With HSE, we obtain for LuCrO4 in I41/amd an E$_{g}$ (HSE06) of 1.89 eV. With GGA-PBE, we obtain for LaSb in P63/mmc a ΔH$_{f}$ of -1.1 eV/atom. In the lab, LaSb (NaCl type, Fm-3m) shows a formation enthalpy of -1.54 eV/atom. With HSE, we obtain for ScSn$_{2}$NbO$_{6}$ in No. 7 a calculated band-gap energy of 3.2 eV. With r²SCAN, we obtain for YScCo₂Ge₄ in Pmma, orthorhombic an average volume per atom of 17 A^3/atom. Calculations on RhCu$_{2}$ in No. 164 with PBEsol with the coupling to phonons yield a γ of 8.02 mJ/(mol K²). Calculations on Li$_{3}$Mg$_{2}$Si in No. 194 with GGA-PBE yield an average volume per atom of 17 A^3/atom. With r²SCAN, we obtain for BaMgAs in No. 139 a ΔH$_{f}$ of -1.0 eV/atom. With derived from the RPA on formation and cohesion (on PBEsol's orbitals), we obtain for Ba2TiO4 in C2/m a RPA formation energy per O atom of -5.60 eV. With HSE, we obtain for RbScO2 in R-3m an average volume per atom of 15 A^3/atom. Measurements on RbScO2 (P63/mmc) find a volume of 14.63 Å³/atom (diffraction). With HSE, we obtain for SrCa2BN3 in P4/mmm a calculated band-gap energy of 0.9 eV. With r2SCAN+rVV10, we obtain for CsRb$_{2}$TaTe$_{5}$ in No. 1 a magnetization M of 0.0 μB/atom. Calculations on BaRh$_{2}$Sb$_{2}$ in No. 139 (NM calculation) with r²SCAN yield a bulk modulus of 65 GPa.